Computed values

BaCo4Pt2 [P42/mnm] | r2SCAN meta-GGA | largest atomic moment 2.07 μB | magnetisation 0.83 T | size of the spin polarisation at Fermi level 44 % | lead of parallel spins over the best other order 20 meV per magnetic atom
CsRb2TlAt4 [R-3m, rhombohedral], (10-10) surface plane | r2SCAN+rVV10 | surface energy 0.2 J/m2
Mg3Ta2N4 [R-3m, rhombohedral] | r2SCAN meta-GGA (remark: the magnetic order is undecided) | largest atomic moment 0.09 μB | magnetisation 0.06 T | size of the spin polarisation at Fermi level 39 %
ZrOTe [P4/nmm, tetragonal] | r2SCAN+rVV10 | density 6.53 g/cm³ | energy above competing phases 21 meV/atom | cohesive energy 6.19 eV/atom
TaV4CoGa4 [P4/m, tetragonal] | r2SCAN meta-GGA | energy of formation -0.2 eV/atom
ScVCoB6 [Pmma, orthorhombic] | r2SCAN meta-GGA | mean linear thermal expansion at 300 K in the full quasi-harmonic approximation by r2SCAN 6.5 10⁻⁶/K | share of the positive part of the expansion at 300 K that modes with a negative Grüneisen parameter cancel, by r2SCAN 0.00 %
ZnNi2GeO5 [R-3m, rhombohedral] | r2SCAN+U | largest atomic moment 1.71 μB | magnetisation 0.13 T | lead of parallel spins over the best other order -6 meV per magnetic atom
Zr3O5Se [R-3m, rhombohedral] | HSE06 hybrid DFT | calculated least direct gap 2.18 eV | calculated band gap with spin-orbit coupling 2.04 eV
MgV2Se4 [P2/c, monoclinic] | r2SCAN+rVV10 | volume 20 Å³/atom
Ca4Ga5As [P-3m1, trigonal] | r2SCAN meta-GGA | volume 23 Å³/atom
ErMn7O12 [Im-3, cubic] | r2SCAN+U | volume 10 Å³/atom
Tl2CO3 [C2/m] | the learned potential PET-MAD, at its own relaxed structure and not DFT's | volume in a learned potential, at its own relaxed structure 17.67 Å³ per atom | formation energy in a learned potential, at its own relaxed structures -1.232 eV per atom | energy above rivals in a learned potential, at its own relaxed structures -167 meV per atom; vs experiment: formation enthalpy -1.208 eV/atom (298.15 K)
Sr2Pb2MnFeTaWO12 [Cc, monoclinic] | HSE06 hybrid DFT | calculated least direct gap 2.07 eV
orthorhombic NdCrO3 | r2SCAN meta-GGA | bulk modulus 194 GPa
ZnTa2O5 [C2/c, monoclinic] | r2SCAN meta-GGA | net moment 0.0 μB/atom
Ta19Ir18Cu3 [P4/nmm, tetragonal], (001) surface plane | r2SCAN meta-GGA | surface energy 1.9 J/m2
InRuO3 [Pnma] | r2SCAN meta-GGA | net moment 0.2 μB/atom
ordered Sn0.5Ge0.5O2 [P2/c, monoclinic] | PET-MAD, harmonic, on a structure that the potential relaxed and DFT didn't | lowest optical phonon at Γ (negative if imaginary) by a learned potential 155 cm⁻¹ | highest phonon at Γ without the LO shift by a learned potential 785 cm⁻¹ | lowest phonon among the waves that double the cell (negative if imaginary) by a learned potential 96 cm⁻¹ | most imaginary phonon (negative, or 0 if there is none) by a learned potential 0 cm⁻¹ | top of the phonon spectrum by a learned potential 799 cm⁻¹ | mean phonon frequency by a learned potential 416 cm⁻¹
Mn2MoO6 [P42/mnm] | r2SCAN+U | net moment 0.0 μB/atom
CsMn2TlSb2 [P4mm, tetragonal] | r2SCAN+rVV10 | density 6.23 g/cm³ | energy above competing phases -16 meV/atom | cohesive energy 2.97 eV/atom
Li2Ni2Mo3O12 [C2/c] | r2SCAN+U | volume 12 Å³/atom
Ag2ReCl6 [R-3, rhombohedral] | r2SCAN+rVV10 | density 5.04 g/cm³ | energy above competing phases -30 meV/atom | cohesive energy 3.30 eV/atom
KMn2Cu2AsSe2 [P4mm] | a study of an altermagnet's splitting in HSE06 (with r2SCAN's k-mesh correction) (remark: from a coarse k-mesh) | mean altermagnetic splitting in HSE06 0.176 eV
Sn2O [P4_2/mcm, tetragonal] | r2SCAN+rVV10 | net moment 0.0 μB/atom
Cu3Re2O10 [R-3m] | r2SCAN+U | shear modulus 10 GPa | Young's modulus 25 GPa
perovskite DyVO3 | r2SCAN+U | energy of formation -3.3 eV/atom
CaPm2TlN [P4/mmm, tetragonal], (101) surface plane | r2SCAN+rVV10 | surface energy 1.3 J/m2
V2Fe2C3 [C2/m, monoclinic], (112) surface plane | r2SCAN meta-GGA | work function 4.5 eV
SbAs [C2/m, monoclinic] | r2SCAN+rVV10 | volume 27 Å³/atom; vs experiment: SbAs (R-3m): volume 25.35 Å³/atom (diffraction)
Sr2SnWO6 [P-62c, hexagonal] | r2SCAN meta-GGA | calculated band gap 0.7 eV
Sr4NiRuO8 [Cmmm] | r2SCAN meta-GGA | bulk modulus 130 GPa
NaTi(CN2)2 [Pbcn, orthorhombic] | r2SCAN meta-GGA | net moment 0.1 μB/atom